Computed values

## ordered WS1.5Se0.5 [Cm, monoclinic], nanosheet, 1L
PBE+D3(BJ) results
remark: doubtful
electron affinity χ: 3.46 eV

## LiBSe2 (11-20) [P3m1, trigonal], 7.0 Å thin film
HSE06@PBE results
electron affinity χ: 3.00 eV

## Pb4S3O, nanosheet
HSE06@PBE results
electron affinity χ: 2.91 eV

## alpha-GaN (10-10), 11.0 Å thin film
vdW-DF-cx results
electron affinity χ: 3.99 eV
experiment: electron affinity 4.06 eV ((10-10) face, scanning tunnelling spectroscopy in vacuum)

## MgCdSSe (11-20) [P3m1, trigonal], 12.5 Å thin film
r2SCAN results
electron affinity χ: 3.78 eV

## chalcopyrite AgInTe2 (110), 6.8 Å thin film
r2SCAN results
electron affinity χ: 4.19 eV

## beta-MgCl2 [P-3m1, trigonal], nanosheet, 1L
LDA results
electron affinity χ: 2.96 eV

## monoclinic Ga2S3 [Cc], (010) surface, 13.1 Å film
PBEsol results
electron affinity χ: 4.29 eV

## MgZnO2 [C2/m], (010) surface, 6.0 Å film
PBEsol results
electron affinity χ: 3.94 eV

## GeSi5 (11-20) [P3m1, trigonal], hydrogen-terminated film, 5.9 Å thick
HSE06@PBE results
electron affinity χ: 3.07 eV

## ferroelectric LiTaO3 (11-20), 7.7 Å thin film
WC results
electron affinity χ: 3.88 eV

## ilmenite-type KSbO3 (11-20), 11.0 Å thin film
r2SCAN results
electron affinity χ: 3.79 eV

## AlGa5P6 (010) [Cm, monoclinic], 17.5 Å thin film
PBEsol results
electron affinity χ: 4.20 eV

## rock-salt YN (001) [Fm-3m, cubic], 22.1 Å thin film
r2SCAN results
electron affinity χ: 2.78 eV

## Ge4SSe3 [Pmc21], sheet, 1 layer
optB88-vdW results
electron affinity χ: 3.43 eV

## 2H-ZnS (11-20), 3.8 Å thin film
PBEsol results
electron affinity χ: 2.75 eV
experiment: ZnS (phase not stated): electron affinity 3.8 eV